First-principles data

α-Ti (P6$_{3}$/mmc) by SCAN → volume 17 Å³ per atom; vs lab value: volume 17.66 Å³/atom (diffraction)
rock salt HfN (Fm-3m) by rev-vdW-DF2 → bulk modulus 280 GPa; vs lab value: bulk modulus 260 GPa
TiW$_{2}$S$_{8}$ (P-3m1) by r²SCAN+D3(BJ) → formation energy -0.6 eV per atom
Zn$_{2}$PtO$_{4}$ (Cmmm) by hybrid DFT (HSE06) → calculated band gap 2.9 eV
pyrochlore La$_{2}$Sn$_{2}$O$_{7}$, -1% [001] uniaxial strain by PBE0 → calculated smallest direct gap 5.141 eV; vs lab value: unstrained La2Sn2O7 (cubic, Fd-3m): optical gap 3.93 eV (hydrothermal powder, 13 nm crystallites, from absorption edge, UV-vis diffuse reflectance)
Hf$_{3}$Ti$_{3}$Ru$_{4}$Ir$_{2}$ (P4/mmm) by SevenNet-l3i5 (machine-learned potential) → shear modulus (Hill average) 37.17 GPa, Young's modulus (Hill average) 105.6 GPa, elastic constant C11 282.8 GPa, elastic constant C12 172.1 GPa, elastic constant C13 206.7 GPa, elastic constant C33 247.9 GPa
Hf$_{2}$FeN (P6$_{3}$/mmc) by HSE12s → largest spin moment on one atom 2.568 μB
ZnVO$_{3}$ (C2/c), ↑↓↑↓ spin stacking of (001) planes by DFT (r2SCAN) (remark: doubtful: the average over energy may be far from the value at the Fermi level itself, and can even change the other way) → density of states within about 0.4 eV of the Fermi level 0.285 states/eV per atom
Mn$_{2}$IrAl$_{2}$B$_{2}$ (Cmmm) by SevenNet-0 (machine-learned potential) (remark: doubtful: it relaxed to a cell whose proportions differ from the given one's by over 8%) → formation energy -0.7 eV per atom
V2SnO6 (P-31m), spins ferromagnetic by TM (remark: doubtful: it includes the strain energy of another functional's geometry) → formation energy -2.2 eV per atom
NiAs-type TiSb (P6$_{3}$/mmc) by DFT (PBEsol) → lowest optical phonon at the zone centre (negative if imaginary) 142.8 cm⁻¹
Ti$_{6}$C$_{5}$N (C2/m) by DFT (r2SCAN) → formation energy -1.2 eV per atom